First-principles data

Rb2PtGe2 [P-3m1] was studied in r²SCAN (remark: doubtful: the gap is so narrow that the bands may be crossed or inverted), where its calculated direct band gap equals 0.147 eV.
Measurements on BaSe (Fm-3m) at ambient pressure find a bulk modulus of 43.4 GPa. rock salt barium selenide [Fm-3m] (under an applied pressure of 1.5 GPa) was studied in GGA-PBEsol, where its bulk modulus equals 47 GPa.
When AgBr (rock-salt, Fm-3m) at ambient pressure is measured, the band gap is 2.7 eV. Within HSE, bromargyrite (silver bromide) (under an applied pressure of 8 GPa) is found to have a calculated band-gap energy of 1.89 eV.
RuZr3N4 [I4/mmm] was studied in MACE-MPA-0 (machine-learned potential) (remark: without LO-TO splitting), where its highest phonon wavenumber at q = 0 (without LO–TO splitting) equals 357 cm^-1.